DFT results

[GGA-PBEsol] Ta3VS10 (Pm, no. 6), 5 GPa: atomic volume = 21.3 Å³/atom
[GGA-PBEsol] GeSiO4 (Cmmm, no. 65), ε_biax = -3% in the (001) plane: atomic volume = 8.3 Å³/atom
[SevenNet-l3i5 (machine-learned potential)] MoRe3S4Te4 (R3m, no. 160), ε_biax = +1.5% in the (0001) plane: atomic volume = 22.7 Å³/atom
[PET-MAD-S 1.6 (machine-learned potential)] InGa2AlSe6 (R3), +0.8% biaxial strain in the (0001) plane: atomic volume = 22.5 Å³/atom
[GGA-PBEsol] scheelite-type lead tungstate: atomic volume = 14.8 Å³/atom; vs observed: volume = 14.99 Å³/atom (290 K, diffraction)
[GGA-PBEsol] AlGaN2 (R-3m, no. 166): atomic volume = 9.0 Å³/atom
[PET-OMat-S (machine-learned potential)] AgCl (F-43m): atomic volume = 27.7 Å³/atom; vs observed: AgCl (Fm-3m): volume = 21.33 Å³/atom (diffraction)
[DFT-LDA] GaAlP2 (P3m1, no. 156): atomic volume = 19.9 Å³/atom
[r2SCAN meta-GGA] body-centered cubic gold: atomic volume = 17.7 Å³/atom; vs observed: Au (Fm-3m): volume = 16.96 Å³/atom (diffraction)
[PET-OMat-S (machine-learned potential)] Ga2AlN2Sb (P3m1): atomic volume = 18.0 Å³/atom
[r2SCAN+rVV10] BaSrHf2O6 (P4/mmm), -1.5% biaxial strain in the (001) plane: atomic volume = 13.7 Å³/atom
[PBE+U] Gd4HfSb9 (P4/n, no. 85): atomic volume = 28.5 Å³/atom
[MACE-MPA-0 (machine-learned potential)] CdZnSSe (P3m1, no. 156): atomic volume = 25.0 Å³/atom
[GGA-PBE] HfW3Mo2N6 (C2/m): atomic volume = 10.4 Å³/atom
[GGA-PBEsol] CoFe (Imma): atomic volume = 10.9 Å³/atom; vs observed: CoFe (Pm-3m): volume = 11.66 Å³/atom (diffraction)
[GGA-PBEsol] GeSi3O8 (P312, no. 149), P312-ordered, unlike-pair fraction 38%: atomic volume = 16.2 Å³/atom
[GGA-PBEsol] HgZnTe2 (R-3m): atomic volume = 24.8 Å³/atom
[PET-OMat-S+D3(BJ) (machine-learned potential)] In4As3P (P-43m, no. 215): atomic volume = 27.8 Å³/atom
[MACE-MPA-0 (machine-learned potential)] ReMoO5 (Cc, no. 9), ε_biax = +1% in the (100) plane: atomic volume = 12.3 Å³/atom
[AM05] AuCu5Sn6 (P-3m1), +1.5% uniaxial strain along [0001]: atomic volume = 19.3 Å³/atom
[GGA-PBE] TaWAl10 (P312), +1.2% uniaxial strain along [11-20]: atomic volume = 16.0 Å³/atom
[GGA-PBEsol] KAgH2O2 (Pm): atomic volume = 13.1 Å³/atom
[GGA-PBE] Ag2Cu3NiSn2 (Pm, no. 6), uniaxial [010] strain of -1.5%: atomic volume = 16.0 Å³/atom
[r2SCAN meta-GGA] ZrOSe (F-43m, no. 216): atomic volume = 17.7 Å³/atom
[GGA-PBEsol] Sr2TiSnO6 (I4/m, no. 87), uniaxial [001] strain of -0.8%: atomic volume = 12.5 Å³/atom
[GGA-PBEsol] HfNbO4 (P21/c): atomic volume = 12.0 Å³/atom
[r2SCAN meta-GGA] Ga4AsSb3 (Amm2, no. 38): atomic volume = 27.3 Å³/atom
[GGA-PBE] CsCl-type ScAl: atomic volume = 19.3 Å³/atom
[MACE-MPA-0 (machine-learned potential)] CdSiCSe (P3m1, no. 156): atomic volume = 19.9 Å³/atom
[MACE-MPA-0 (machine-learned potential)] KYTi2O6 (P4/mmm), at 6 GPa: atomic volume = 11.5 Å³/atom
[GGA-PBEsol] MnHg2Pb2 (Fmmm, no. 69): atomic volume = 25.2 Å³/atom
[GGA-PBE] lutetium tantalate (LuTaO4) (Pnc2, no. 30): atomic volume = 12.8 Å³/atom; vs observed: LuTaO4 (P2/c): volume = 11.92 Å³/atom (diffraction)